Calculated properties

According to DFT (PBEsol), trigonal InGa2As2Sb (space group P3m1) has a volume per atom of 26.5 Å3/atom.
According to rMS-RPBEl, monoclinic TiV2C2 (space group C2/m) has a volume per atom of 11.2 Å3/atom.
At the GFN1-xTB (tight binding) level, tetragonal Pb4CdTe5 (space group I4/mmm) shows a volume per atom of 30.0 Å3/atom.
At the DFT-LDA level, vacancy-ordered double perovskite Cs2HfBr6 shows a volume per atom of 31.4 Å3/atom.
According to DFT (PBEsol), tetragonal MoPtNi2 (space group I-4m2) has a volume per atom of 12.7 Å3/atom.
At the DFT-LDA level, Hf5Hg (space group P4/mmm) shows a volume per atom of 20.5 Å3/atom.
At the DFT (PBEsol) level, ZrPd2In (space group Fm-3m) shows a volume per atom of 17.4 Å3/atom.
According to HSE06 hybrid DFT, Au2AgCoIn2 (space group P-4m2) (remark: not the ground state) has a volume per atom of 21.4 Å3/atom.
According to DFT (PBEsol), trigonal In4N3As (space group P3m1) has a volume per atom of 18.1 Å3/atom.
According to r2SCAN meta-GGA, Mg5Se3Te2 (space group Imm2) has a volume per atom of 29.1 Å3/atom.
At the SG4 level, triclinic Pd6CuAg2Zn3 (space group P-1) shows a volume per atom of 14.4 Å3/atom.
At the r²SCAN+D3(BJ)-ATM level, InAl3PAs3 (space group Pmm2) (at 8 GPa) shows a volume per atom of 21.3 Å3/atom.
According to r2SCAN meta-GGA, monoclinic MgSnPAs (space group Cc) has a volume per atom of 26.3 Å3/atom.
According to SCAN, Sr2BiTaO6 (space group Fm-3m) has a volume per atom of 15.3 Å3/atom.
At the GFN1-xTB (tight binding) level, monoclinic In5P2As3 (space group C2) shows a volume per atom of 27.4 Å3/atom.
At the PET-OMAD-S (machine-learned potential) level, monoclinic Si3C2 (space group Cm) (+1.6% biaxial strain in the (001) plane) shows a volume per atom of 12.0 Å3/atom.
At the r2SCAN meta-GGA level, Rh3AsP (space group I212121) shows a volume per atom of 14.6 Å3/atom.
At the optB88-vdW level, monoclinic Br (space group P21/c) shows a volume per atom of 31.4 Å3/atom. As measured, Br (Cmce) has a volume of 32.99 Å³/atom (170 K, diffraction).
According to PET-MAD-S 1.6 (machine-learned potential), trigonal W3VSi2C6 (space group P3m1) (at 5 GPa) has a volume per atom of 11.3 Å3/atom.
According to r²SCAN+D3(BJ)-ATM, triclinic ZrWSn2Se4S4 (space group P-1) has a volume per atom of 24.5 Å3/atom.
According to r2SCAN meta-GGA, orthorhombic RuIr5 (space group Cmmm) has a volume per atom of 14.1 Å3/atom.
At the MACE-MPA-0 (machine-learned potential) level, monoclinic PdAgO2 (space group C2/m) shows a volume per atom of 14.5 Å3/atom.
At the DFT-LDA level, rhombohedral GeBiTe3 (space group R-3) shows a volume per atom of 32.0 Å3/atom.
At the DFT (PBEsol) level, rhombohedral KNdSe2 (space group R-3m) shows a volume per atom of 29.8 Å3/atom.